Simulation summary

monoclinic BiSc3Se2Te4 (Pm) by SevenNet-0 (machine-learned potential) → heat of formation -1.1 eV atom⁻¹
NaCl-type yttrium bismuthide (001) surface, thickness t = 15.8 Å by PBE → work function Φ 4.0 eV
BAlAsSb (P3m1), (11-20) surface, 3.8 Å film by PBEsol → computed lowest direct band-gap energy E_dir 0.754 eV
W2B (I4/mcm), (101) surface, 9.0 Å film by PBEsol → density of electronic states g(E) within roughly 0.2 eV on either side of the Fermi level 0.568 states/eV per atom
trigonal TaNb3Se8 (P3m1) by PBE+D3(BJ) (remark: doubtful) → density of electronic states g(E) within roughly 0.4 eV on either side of the Fermi level 0.695 states/eV per atom
GaAlAsSb (Cm), (010) surface, 6.3 Å film by PBE → ionization potential (IP) 5.1 eV
monoclinic InSbY3Al3N8 (Pm) by PBE → average distance d_avg from In to the 4 nearest atoms 2.187 Å, average distance d_avg from Sb to the 4 nearest atoms 2.342 Å
beta-CoGa by LDA → density of electronic states g(E) within roughly 0.4 eV on either side of the Fermi level 0.545 states/eV per atom
chalcopyrite magnesium silicon nitride (110) surface, thickness t = 4.9 Å by rev-vdW-DF2 → ionization potential (IP) 5.3 eV
trigonal Li2MnN2 (P-3m1), C substituting for N, x_C = 6.25% by PBEsol → total magnetization of the cell 23 Bohr magnetons, maximum spin magnetic moment on a single atom 2.458 Bohr magnetons
CdZnSeTe (P3m1), (11-20) surface, 8.7 Å film by PBE+D3(BJ) → ionization potential (IP) 5.3 eV
monoclinic GeSi2C2Sn (Cm) by optB86b-vdW (remark: doubtful: it includes the strain energy of another functional's geometry) → heat of formation 0.3 eV atom⁻¹
hexagonal CaEu (11-20) surface (P-6m2), thickness t = 9.7 Å by PBE → net spin moment 3.7 μB/atom
wurtzite silicon carbide, neutral vacancy on the C sublattice, supercell size: 36 atoms, chemical potential limit: C-rich by revPBE (remark: doubtful: it includes the strain energy of another functional's geometry) → E_f 4.6 eV
rhombohedral MoSiC2 (R3m), B substituting for C (3-fold site), site fraction 1/14 by PBE → unit-cell edge length a 3.139 Å, lattice parameter c 16.65 Å, average distance from the dopant site to its 3 nearest neighbors 1.975 Å, per-atom volume change ΔV/V_0 1.156 %
β-Ga2Se3 (Cc), (010) surface, 11.7 Å film by PBE0@PBE → computed electronic band gap 2.9 eV; vs observed: bulk Ga2Se3 (Cc): band gap 2.28 eV (optical absorption edge)